formula & symmetry & system & method & remark & result & lab value \\
\hline
ordered Cd$_{0.75}$Hg$_{0.25}$S$_{0.5}$Te$_{0.5}$ & R3m & - & PBEsol & - & Voigt–Reuss–Hill shear modulus 14.45 GPa; isotropic Young's modulus in the Voigt–Reuss–Hill (VRH) scheme 39.42 GPa; C$_{11}$ 71.96 GPa; C$_{12}$ 37.48 GPa; C$_{13}$ 34.14 GPa; C$_{33}$ 79.55 GPa & - \\
RbLiSe & P4/nmm & - & PET-OMAD-S (machine-learned potential) & - & C$_{44}$ 11.75 GPa; Hill-averaged Poisson ratio 0.238; longitudinal sound velocity v$_{l}$ (polycrystalline) 3.386 km s⁻¹; isotropic aggregate V$_{S}$ 1.984 km s⁻¹; Debye temperature derived from elastic moduli 221.7 K & - \\
ZrTa$_{5}$Pd$_{2}$Zn$_{4}$ & I4/mmm & - & PBEsol & - & theoretical band gap 0.0 eV & - \\
ordered TiSSe$_{0.5}$Te$_{0.5}$ & P3m1 & - & rVV10 & without LO-TO splitting & highest phonon wavenumber at q = 0 (without LO–TO splitting) 347 1/cm & - \\
Rh3Zn2Sb & P-3m1 & - & BEEF-vdW & - & D(E) averaged from about 0.2 eV below to about 0.2 eV above E$_{F}$ 0.600 states/eV per atom & - \\
InGa$_{2}$AsNSb & P1 & - & PBEsol & doubtful: it relaxed to a cell whose proportions differ from the given one's by over 8% & E$_{form}$ -0.1 eV atom⁻¹ & - \\
Sr$_{3}$CdIn$_{6}$O$_{12}$Te & R3m & - & PBEsol & - & isotropic aggregate V$_{S}$ 1.355 km s⁻¹; Debye temperature derived from elastic moduli 163.2 K & - \\
InGa2AlSb4 & Amm2 & -2% biaxial strain in the (100) plane & MACE-MPA-0 (machine-learned potential) & - & lowest zone-centre optic mode frequency (negative when imaginary) 39.68 1/cm & - \\
YCuZnAl & R3m & - & r²SCAN & - & mass per unit volume 5.456 g/cc; average nearest-neighbor distance 2.601 Å; cell length a 4.201 Å; c lattice constant 14.63 Å; average Y-site bond length (14 nearest neighbors) 3.217 Å & - \\
BaSrAuBi & F-43m & - & r²SCAN & - & atomic volume 34 Å³ per atom & - \\
chalcopyrite ZnSiP$_{2}$ & I$\bar{4}$2d & +1% (100) biaxial strain & PBEsol+D3(BJ) & - & theoretical min. direct gap 1.279 eV & unstrained ZnSiP2 (I-42d): smallest direct gap = 2.96 eV (298 K) \\
ordered Ca$_{2}$Pd$_{2}$Zn$_{0.5}$Hg$_{0.5}$ & C2/m & - & PBEsol & - & E$_{form}$ -0.7 eV atom⁻¹ & - \\
NiAu2Zn & Pmmm & - & r²SCAN & - & D(E) averaged from about 0.2 eV below to about 0.2 eV above E$_{F}$ 0.480 states/eV per atom; mean Fermi speed 6.224 10⁵ m/s & - \\
InGa$_{4}$AlSb$_{6}$ & P3m1 & - & PET-OMAD-S (machine-learned potential) & - & lowest zone-centre optic mode frequency (negative when imaginary) 25.87 1/cm & - \\
w-AlN & - & -2.4% (10$\bar{1}$0) biaxial strain & MEAM (force field) & - & energy relative to the unstrained structure 10.32 meV/atom; mean in-plane stress (negative in compression) -6.420 GPa & - \\
CaInAlCl$_{4}$F$_{2}$ & C2 & - & r²SCAN & doubtful & m$_{h}$* (harmonic average over directions) 3.400 mₑ & - \\
SrGa$_{2}$O$_{4}$ & C2 & fixed SrAl$_{2}$O$_{4}$ cell & r²SCAN & without LO-TO splitting & highest phonon wavenumber at q = 0 (without LO–TO splitting) 805 1/cm & - \\
Al$_{2}$B$_{3}$P$_{4}$N & R3m & - & PBEsol & - & lowest zone-centre optic mode frequency (negative when imaginary) -101.9 1/cm & - \\
HfZrPtSe$_{6}$ & P3m1 & +1% (0001) biaxial strain & LDA & - & theoretical band gap 0.0 eV & - \\
MgCd$_{2}$Zn$_{4}$O$_{7}$ & R3m & - & MACE-MPA-0 (machine-learned potential) & - & atomic volume 14 Å³ per atom & - \\
YCu3B2 & P6/mmm & - & PBEsol & - & bulk resistivity × MFP, basal plane 9.068 10⁻¹⁶ Ω m²; ρ$_{0λ}$ along c 7.066 10⁻¹⁶ Ω m²; Hill-averaged Poisson ratio 0.295; longitudinal sound velocity v$_{l}$ (polycrystalline) 6.175 km s⁻¹; isotropic aggregate V$_{S}$ 3.330 km s⁻¹; Debye temperature derived from elastic moduli 487.7 K & - \\
InAl$_{5}$As$_{3}$P$_{3}$ & P3m1 & - & PBEsol & - & isotropic aggregate V$_{S}$ 3.352 km s⁻¹; Debye temperature derived from elastic moduli 394.4 K & - \\
TiOs$_{2}$Pb & Fm$\bar{3}$m & - & LDA & - & E$_{form}$ 0.2 eV atom⁻¹ & - \\
zinc-blende CdS & - & ε_[110] = -1%, uniaxial & PET-OMAD-S (machine-learned potential) & - & atomic volume 25 Å³ per atom & unstrained CdS (F-43m): volume = 24.81 Å³/atom (diffraction) \\